DFT results

formula & symmetry & case & method & remark & result & expt. \\
\hline
CsCl-type LiPd & - & +3% biaxial strain in the (111) plane & PET-MAD-S 1.6 (machine-learned potential) & - & lowest zone-centre optic mode frequency (negative when imaginary) 339.2 1/cm & - \\
karelianite (V₂O₃) & - & - & LDA & - & magnetic moment 0.49 Bohr magnetons per atom & - \\
intermetallic AgAuIn₄ & P4/mmm & - & OFR2 & doubtful: it includes the strain energy of another functional's geometry & formation energy from the elements -0.17 eV/atom & - \\
lead zinc telluride (PbZn₃Te₄) & P-43m & - & PBEsol & - & V/N 32.2 Å³ per atom & - \\
Ba2Ti3O8 & C2/m & - & r2SCAN & - & V/N 14.4 Å³ per atom & - \\
vanadium chromium sulfide (VCr₂S₆) & P-31m & - & r²SCAN+rVV10 & - & DOS near EF (about ±0.4 eV) 0.476 states/eV per atom; spin polarization near EF 75.18 %; maximum zone-centre vibrational frequency of the computational cell 344.7 1/cm; maximum site-projected spin moment 2.600 Bohr magnetons & - \\
lanthanum aluminum oxide (La₆Al₂O) & Fm-3m & +1.5% uniaxial strain along [110], other dimensions held & r2SCAN & - & lowest zone-centre optic mode frequency (negative when imaginary) 12.44 1/cm & - \\
intermetallic LiPd₂In & Fm-3m & - & OFR2 & - & V/N 15.3 Å³ per atom & - \\
ZrS₂Br₂ & C2/m & +2% biaxial strain in the (001) plane & HSE06+D3 & - & a-axis length 6.888 Å; unit-cell edge length b 12.29 Å; unit-cell parameter c 7.107 Å; theoretical density 3.732 g cm⁻³; nearest-neighbor distance averaged over all atoms 2.427 Å; distance from sulfur to the closest atom in its first coordination shell 2.038 Å & - \\
intermetallic TiCo₃Ga₄ & P4/mmm & - & MACE-MPA-0 (machine-learned potential) & - & stiffness matrix element C44 103.5 GPa; ν_VRH 0.299; longitudinal sound velocity vl (polycrystalline) 5.566 km/s; aggregate shear-wave velocity VS 2.981 km/s; Debye temperature from elastic constants 422.5 K & - \\
calcium cadmium tungsten oxide (Ca₂CdWO₆) & R3 & - & r²SCAN+D3(BJ) & doubtful: it includes the strain energy of another functional's geometry & formation energy from the elements -2.65 eV/atom & - \\
lanthanum palladium phosphide (LaPdP) & F-43m & - & AM05 & - & reciprocal of the direction-averaged inverse hole effective mass 0.204 m0; G_VRH 7.47 GPa; Hill Young's modulus EH 21.85 GPa; stiffness matrix element C11 146.0 GPa; stiffness matrix element C12 75.24 GPa & - \\
NaLiS & P42/mmc & - & PBEsol & doubtful & reciprocal of the direction-averaged inverse hole effective mass 0.873 m0 & - \\
TiNiSi & P4/nmm & - & SCAN & - & formation energy from the elements -0.81 eV/atom & - \\
Ba₂Mg₂Te₃Se & Pm & - & PBEsol & - & static dielectric constant ε0 16.4 & - \\
lanthanum yttrium copper silicide (LaYCu₂Si₂) & P-3m1 & - & PET-MAD-S 1.6 (machine-learned potential) & - & stiffness matrix element C44 44.12 GPa; ν_VRH 0.265; longitudinal sound velocity vl (polycrystalline) 5.028 km/s; aggregate shear-wave velocity VS 2.844 km/s; Debye temperature from elastic constants 346.4 K & - \\
Sr₂Ge₄Sb₃As & Cm & - & PET-OMAD-S (machine-learned potential) & - & B0 45 GPa & - \\
InGa4P5 & R3m & - & PBEsol & doubtful & static dielectric constant ε0 13.1 & - \\
Rb₂CaCl₂I₂ & I4/mmm & at 6 GPa & B3LYP & - & calculated smallest direct gap 5.562 eV & - \\
intermetallic CoCuPt₈ & Cmmm & - & PBEsol & - & lowest zone-centre optic mode frequency (negative when imaginary) 62.40 1/cm & - \\
hafnium tantalum gallium carbide (HfTaGaC) & P-3m1 & -0.5% biaxial strain in the (11-20) plane & PET-MAD-S 1.6 (machine-learned potential) & - & strain energy 0.863 meV/atom; mean in-plane stress (negative in compression) -1.756 GPa & - \\
Pt3In & Cmmm & - & HSE06 & doubtful: it includes the strain energy of another functional's geometry & ΔE relative to Pm-3m 89.73 meV/atom & - \\
Sn4GeTe5 & R-3m & - & PBEsol & - & B0 49 GPa & Sn0.8Ge0.2Te (alloy, Fm-3m): bulk modulus = 36.89 GPa (diamond-anvil synchrotron X-ray diffraction at room temperature) \\
magnesium gallium selenide (MgGa₂Se₄) & P-42m & - & PBEsol & - & G_VRH 19.41 GPa; Hill Young's modulus EH 50.21 GPa; stiffness matrix element C11 62.37 GPa; stiffness matrix element C12 45.29 GPa; stiffness matrix element C13 26.96 GPa & - \\
indium gallium aluminum phosphide (InGa₃Al₂P₆) & P3m1 & - & PBEsol & doubtful & conduction-band effective mass 0.34 m0 & - \\
Na₂LaScSeS₃ & Pm & -1% biaxial strain in the (010) plane & HSE06 & - & V/N 23.3 Å³ per atom & - \\
Ca₂PdPtGa₄Sn₂ & Amm2 & - & PET-OMat-S (machine-learned potential) & - & B0 64 GPa & - \\
intermetallic Ru₂IrAg & Pmmm & - & r2SCAN & doubtful: it includes the strain energy of another functional's geometry & formation energy from the elements 0.39 eV/atom & - \\
intermetallic Pt₇Sn & Fm-3m & - & r2SCAN & - & formation energy from the elements -0.19 eV/atom & - \\
Cs2MgI2Br2 & I4/mmm & - & r2SCAN & - & V/N 40.7 Å³ per atom & - \\
ZrCr₂SiC₄ & P3m1 & - & HSE06 & without LO-TO splitting & ω_max(Γ) 740 1/cm & - \\
Sr₂ScO₃Cl & P4/nmm & +3% uniaxial strain along [110], other dimensions held & PBEsol & - & direction-averaged optical dielectric constant 3.877; static refractive index n(0) averaged over directions 1.969 & - \\